DFT results

rhombohedral aluminum carbide by r2SCAN meta-GGA → incompressibility 171 GPa; vs expt.: bulk modulus 233 GPa
(NH4)3P3O6N3H3·H2O in P21 by r2SCAN+rVV10 → O–H nearest-neighbor distance 0.98 Å, N–H nearest-neighbor distance 1.02 Å, P–O nearest-neighbor distance 1.50 Å
TaLu3O7 in P-1 by r2SCAN shifted to the HSE06 gap → zero-frequency electronic refractive index 2.02, ε∞ 4.08, refractive index at 589 nm 2.05, optical birefringence (λ → ∞) 0.054, double refraction for 589 nm light 0.058, Abbe number Vd 42
C12H10CuN12 in P-1 by r2SCAN+rVV10 → V/N 10.3 A^3/atom; vs expt.: volume 10.92 Å³/atom (293 K, diffraction)
KHC4O4Cl2 in P1 by r2SCAN meta-GGA → incompressibility 20 GPa
Pd6MgSb2 in P-62m by r2SCAN meta-GGA → spectral width of the hyperbolic regime 0.00 eV, average interband contribution to Im(ε) in the 800–2500 nm range 39
MnHf3Se6 in R-3 by r2SCAN meta-GGA → Bader partial charge averaged over Mn sites 1.06 e, Bader partial charge averaged over Hf sites 1.94 e, Bader partial charge averaged over Se sites -1.14 e
Cd2RaP2 in P-3m1 by r2SCAN+rVV10 → valence-band separation Ev1 − Ev2 0.00 eV
Zn3Pt2PdZr3 in P-62m by r2SCAN meta-GGA → reflectivity at 450 nm 53 %, reflectivity at 550 nm 57 %, reflectivity at 633 nm 56 %, reflectivity at 650 nm 56 %
C3H6NO5PZn in P2_1/c by r2SCAN + spin-orbit coupling → spin splitting of the valence band 0.00 meV, k-linear spin-splitting coefficient of the valence band 0.00 eV Å, spin splitting ΔCB 0.00 meV, spin-splitting coefficient αCB 0.00 eV Å
Co7YLa12 in R-3 by r2SCAN meta-GGA → formation energy 0.05 eV per atom
Ta3Pd in Cmmm by r2SCAN meta-GGA → incompressibility 208 GPa